First-principles data

| compound | space group | theory | volume per atom [Å3/atom] | expt. |
|---|---|---|---|---|
| FeGa3N4 | Pmm2 | DFT-r2SCAN | 11.4 | - |
| MgAg3 | Pmmn | DFT-r2SCAN | 17.4 | MgAg3 (Pm-3m): volume 17.34 Å³/atom (diffraction) |
| SrS2O6 | R-3 | DFT-r2SCAN | 13.5 | - |
| Cs2CdGeSe4 | Pca2_1 | r2SCAN+rVV10 | 33.0 | - |
| Sc3Rh4Sb3 | Imm2 | DFT-r2SCAN | 18.9 | - |
| Cu12MgAl3S16 | I-43m | DFT-r2SCAN | 18.1 | - |
| Pt2Sn3Sb | Pn-3m | DFT-r2SCAN | 23.1 | - |
| KCu2SiS2F3 | P-4 | DFT-HSE06 | 22.7 | - |
| Mg2ZnF6 | Pnnm | DFT-r2SCAN | 11.1 | - |
| ScMgRuB6 | Pbam | r2SCAN+rVV10 | 9.3 | - |
| RuS2 | Pbca | DFT-r2SCAN | 15.1 | RuS2 (Pa-3): volume 14.72 Å³/atom (diffraction) |
| CoNi4Be8 | I4/mmm | DFT-r2SCAN | 8.5 | - |
| ZnSnF4 | Pnna | DFT-r2SCAN | 13.8 | - |
| ordered Ga0.75Al1.25O3 | R3 | DFT-HSE06 | 8.9 | - |
| La6AgIn3Te14 | P3 | DFT-r2SCAN | 33.7 | - |
| ordered Sn0.75Ge0.25O2 | Cmmm | DFT-r2SCAN | 11.4 | - |
| MgHg6 | R-3 | DFT-r2SCAN | 24.8 | - |
| Mg2HgCdS4 | Pmn2_1 | DFT-r2SCAN | 24.1 | - |
| Sc2PdPtBiSb | I2_12_12_1 | DFT-HSE06 | 21.8 | - |
| ternary skutterudite Ge3Ir2S3 | - | r2SCAN+rVV10 | 17.9 | - |
| Cu9Cd3SnSb3Se13 | R3 | DFT-HSE06 | 23.9 | - |
| orthorhombic LaRhO3 | - | DFT-r2SCAN | 12.5 | volume 12.43 Å³/atom (294 K, diffraction) |
| LuS2 | Immm | DFT-r2SCAN | 21.3 | - |
| Cs2In2Sb2I | Immm | r2SCAN+rVV10 | 40.6 | - |